First-principles data

When WC-type MoC is calculated with LDA, the volume per atom is 10 Å³/atom. We ran r2SCAN on B2 AlNi (space group Pm-3m) (+1% isotropic strain within the (001) plane) and found that its volume per atom is 12 Å³/atom. Experimentally, unstrained AlNi (Pm-3m) has a volume of 11.96 Å³/atom (diffraction). We ran LDA on Sc2Ga5InN8 (space group P-42m) (+2% [001] uniaxial strain) and found that its computed band-gap energy is 2.0 eV. When wurtzite AlSb (+1.2% isotropic strain within the (0001) plane) is calculated with PBE (remark: without LO-TO splitting), the highest phonon wavenumber at q = 0 (without LO–TO splitting) is 307 cm^-1. As measured, unstrained AlSb (F-43m) has a highest zone-centre phonon of 319 cm⁻¹ (infrared reststrahlen reflectivity). When InAuO2 (space group P63/mmc) (-1.2% [11-20] uniaxial strain) is calculated with PBEsol, the volume per atom is 15 Å³/atom. When Al4Ga2N3Sb3 (space group P3m1) (external pressure of 1 GPa) is calculated with r2SCAN, the average DOS within approximately ±0.4 eV of the Fermi level is 0.263 states/eV per atom. When PbSrF4 (space group R-3m) is calculated with SevenNet-l3i5 (machine-learned potential), the lowest zone-center optical phonon frequency (negative if imaginary) is 63.72 cm^-1. When RuBiO3 (space group R3c) is calculated with PBEsol, the average DOS within approximately ±0.2 eV of the Fermi level is 0.617 states/eV per atom. We ran LDA on ZrGe2SiS8 (space group C2/m) and found that its heat of formation is -0.6 eV atom⁻¹. We ran EAM (force field) on fcc Re and found that its aggregate compressional wave velocity VP is 5.301 km s⁻¹, its transverse sound velocity vt of the polycrystalline aggregate is 2.780 km s⁻¹ and its Debye temperature derived from elastic moduli is 377.0 K. As measured, Re (P63/mmc) has a transverse speed of sound of 2.89 km/s (ultrasonic) and a Debye temperature of 450 K. As measured, Re (hcp, P63/mmc) has a longitudinal speed of sound of 5360 m/s (293 K). We ran PET-OMAD-S (machine-learned potential) on In3Li (space group Pm-3m) and found that its B0 is 40 GPa. We ran LDA on W2SSe3 (space group P3m1) (remark: doubtful: it includes the strain energy of another functional's geometry) and found that its heat of formation is -0.7 eV atom⁻¹. When AlCr4N3 (space group P63/mmc) is calculated with PET-OMat-S (machine-learned potential), the volume per atom is 10 Å³/atom. When B-Ta2O5 (strained +4.5% in shear between [001] and [010]) is calculated with PBEsol, the hole effective mass (harmonic mean over directions) is 4.063 m0, the elastic strain energy is 10.28 meV atom⁻¹ and the shearing stress (τ) is 6.031 GPa. When 2H-WSe2 (space group P63/mmc) (-0.75% biaxial strain in the (0001) plane) is calculated with LDA, the hole effective mass (harmonic mean over directions) is 0.846 m0. Experiment gives WSe2 (1H monolayer, P63/mmc) a hole mass of 0.42 m_e (monolayer, doped, scanning SET compressibility). We ran PBE0@PBE on α-GaAsO4 (space group P3121) and found that its computed minimum direct band gap is 5.769 eV. When ZrSiC2 (space group R3m) (+0.75% [0001] uniaxial strain) is calculated with r2SCAN, the elastic strain energy is 0.759 meV atom⁻¹ and the axial stress under uniaxial loading (tensile positive) is 2.415 GPa. When Tl2CuSr2O6 (space group Cmce) is calculated with PBE+D3(BJ), the average DOS within approximately ±0.4 eV of the Fermi level is 0.137 states/eV per atom. When Mo3WTe8 (space group P-6m2) (+3% [0001] uniaxial strain, lateral dimensions fixed) is calculated with rev-vdW-DF2, the hole effective mass (harmonic mean over directions) is 0.655 m0, the elastic strain energy is 2.501 meV atom⁻¹ and the axial stress under uniaxial loading (tensile positive) is 1.052 GPa. We ran PBEsol on PtIr (space group R-3m) (+1.5% isotropic strain within the (10-10) plane) and found that its average DOS within approximately ±0.2 eV of the Fermi level is 1.388 states/eV per atom, its avg. Fermi velocity vF is 4.641 10⁵ m/s, its elastic strain energy is 10.79 meV atom⁻¹ and its average in-plane stress (σxx + σyy)/2 (tensile > 0) is 7.567 GPa. We ran r2SCAN on Ni (space group Fm-3m) and found that its average DOS within approximately ±0.2 eV of the Fermi level is 1.258 states/eV per atom, its avg. Fermi velocity vF is 3.490 10⁵ m/s, its DOS spin polarization near EF is -77.17 % and its max. atomic spin moment ms is 0.829 μ_B. When it is measured, the ordered moment is 0.6 μB (fcc, for Ni, 0 K, neutron diffraction). When NiSi2 (space group Fm-3m) (+1.5% [001] uniaxial strain) is calculated with rSCAN, the computed band-gap energy is 0.0 eV. We ran r2SCAN on AlCu2Ag2 (space group Immm) and found that its heat of formation is 0.0 eV atom⁻¹. When HfZrTi2O8 (space group C2/m) is calculated with PBEsol, the heat of formation is -3.2 eV atom⁻¹. When rutile GeO2 (space group P42/mnm) (+2.4% biaxial strain in the (001) plane) is calculated with PBEsol, the strain component in the direction normal to (001) is -1.353 %. When Ga2Ti2Ca (space group P4/nmm) (in the CaTi2Pb2 lattice) is calculated with PBEsol (remark: doubtful), the magnetization M is 0.3 Bohr magnetons per atom. When CoRuSi2 (space group P21) (-1% isotropic strain within the (001) plane) is calculated with PBEsol (remark: doubtful: the average over energy may be far from the value at the Fermi level itself, and can even change the other way), the average DOS within approximately ±0.2 eV of the Fermi level is 0.673 states/eV per atom and the DOS spin polarization near EF is -9.55 %. When D03 Fe3Ga (space group Fm-3m) is calculated with RPBE, the magnetization M is 1.6 Bohr magnetons per atom. We ran PET-OMat-S (machine-learned potential) on Mg3Zn3N4 (space group P2/m) and found that its volume per atom is 12 Å³/atom. When GeSi5C5Sn (space group P3m1) (-1% isotropic strain within the (0001) plane) is calculated with PBE, the average DOS within approximately ±0.4 eV of the Fermi level is 0.130 states/eV per atom, the elastic strain energy is 2.888 meV atom⁻¹ and the average in-plane stress (σxx + σyy)/2 (tensile > 0) is -3.779 GPa. We ran rev-vdW-DF2 on PbSnSeTe (space group R3m) (-3.6% [0001] uniaxial strain, lateral dimensions fixed) and found that its elastic strain energy is 8.628 meV atom⁻¹ and its axial stress under uniaxial loading (tensile positive) is -2.510 GPa. When CoMnSr2O6 (space group Fm-3m) (-2.4% [110] uniaxial strain) is calculated with PBE, the average DOS within approximately ±0.2 eV of the Fermi level is 0.753 states/eV per atom, the DOS spin polarization near EF is -14.05 %, the max. atomic spin moment ms is 2.732 μ_B, the elastic strain energy is 4.908 meV atom⁻¹ and the axial stress under uniaxial loading (tensile positive) is -5.581 GPa.